MoSeTe in P-3m1, neutral V<sub>Se</sub> defect, biaxial ε<sub>∥</sub> = +1.2%, (0001) plane in the ordered lattice's basis, cell size 24 atoms by rev-vdW-DF2 (remark: doubtful) -> net spin moment of the cell 0.119 μB, largest spin moment on one atom 0.034 μB
InCu<sub>7</sub>O<sub>4</sub> in C2/m by optB88-vdW -> computed widest gap near the Fermi level 0.504 eV, computed gap between filled and empty levels 0.504 eV
chromium(III) bromide in R-3, two-dimensional (2D) nanosheet, 2-layer slab by GGA-PBE -> ionization potential 6.2 eV
B1 potassium fluoride, (001) facet, 16.0 Å thick film by WC -> ionization potential 6.0 eV [measured: KF (Fm-3m): ionisation energy 10.44 eV (photoelectric threshold)]
TaMo3N4 in P-6m2 by PET-OMat-S (machine-learned potential) -> bulk modulus 357 GPa
zinc-blende GaAs in F-43m, Pb substituting for Ga, 1 in 16 by GGA-PBEsol (remark: doubtful) -> substitution energy 1.7 eV
SnHfO<sub>4</sub> in Cmmm, neutral V<sub>Hf</sub> defect, supercell of 24 atoms by HSE -> computed widest gap near the Fermi level 2.884 eV, computed gap between filled and empty levels 0.168 eV, net spin moment of the cell 3.999 μB, largest spin moment on one atom 0.737 μB
SrCaSi in Pnma, (010) facet, 7.3 Å thick film by GGA-PBE (remark: doubtful: it includes the strain energy of another functional's geometry) -> surface energy 0.8 J/m²
SnGe2N4 in Cc, Fe substituting for Ge (site 2 of 2), 25% Fe by HSE -> computed widest gap near the Fermi level 1.460 eV, computed gap between filled and empty levels 0.000 eV, net spin moment of the cell 4 μB, largest spin moment on one atom 3.886 μB
BeZnO<sub>2</sub> in P3m1, Bi<sub>Zn</sub> defect (site 1 of 3), site fraction 1/12 by LDA (remark: doubtful) -> net spin moment of the cell 0.000 μB, largest spin moment on one atom 0.000 μB
ilmenite-type LN in R-3, Zn<sub>Li</sub> defect, site fraction 1/8 by GGA-PBE (remark: doubtful) -> net spin moment of the cell 0.002 μB, largest spin moment on one atom 0.000 μB
CdBiS2Cl in Pnma, (001) surface, 12.5 Å film by MACE-MPA-0+D3(BJ) (machine-learned potential) -> surface energy 0.6 J/m²
B27 titanium monosilicide, (001) facet, 9.9 Å thick film by LDA -> density of states within about 0.2 eV of the Fermi level 0.829 states/eV per atom
4H-cadmium(II) iodide, two-dimensional (2D) nanosheet, 2-layer slab by HSE06@PBE -> computed band gap 3.2 eV [measured: bulk CdI2 (P63mc): band gap 3.47 eV (an indirect gap, at an unstated temperature, from the absorption edge)]
YIn2Cu3O6 in C2/m by GGA-PBEsol -> shortest distance between two atoms 1.815 Å
ordered Mg<sub>0.25</sub>Cd<sub>0.25</sub>Zn<sub>0.5</sub>S in R3m by mBJ -> computed widest gap near the Fermi level 3.205 eV, computed gap between filled and empty levels 3.205 eV
Nb2S5 in Pmmn, sheet, 2 layers by r2SCAN+D3(BJ) -> cleavage energy 0.3 J/m²
HfSeTe in P3m1, two-dimensional (2D) nanosheet, 3-layer slab by PBE+D3(BJ) -> cleavage energy 0.5 J/m²
ZrFePdSi<sub>2</sub> in I-4m2, (100) facet, 7.7 Å thick film by GGA-PBE (remark: doubtful) -> work function 4.3 eV
MnGaAlSe<sub>4</sub> in R3m, two-dimensional (2D) nanosheet, 1-layer-thick film by PBE+D3(BJ) -> mean distance to the nearest neighbour 2.435 Å, height between the outermost atoms 9.804 Å, lattice constant a 3.818 Å
Hf<sub>2</sub>TiSnS<sub>8</sub> in Pm by PBE+D3(BJ) (remark: doubtful: the gap is so narrow that the bands may be inverted) -> hole mass (harmonic mean over directions) 0.629 m_e
θ-Al2O3 in C2/m, (100) surface, 5.8 Å film by PBEsol+D3 -> electron affinity 3.1 eV [measured: Al2O3 (amorphous): electron affinity 3 eV]
ordered W<sub>0.5</sub>Mo<sub>0.5</sub>O<sub>3</sub> in Pmn2<sub>1</sub>, two-dimensional (2D) nanosheet, 1-layer-thick film by LDA (remark: doubtful) -> electron affinity 7.4 eV
SnWO<sub>5</sub> in Pmc2<sub>1</sub> by GGA-PBE -> mean electron effective mass 0.38 electron masses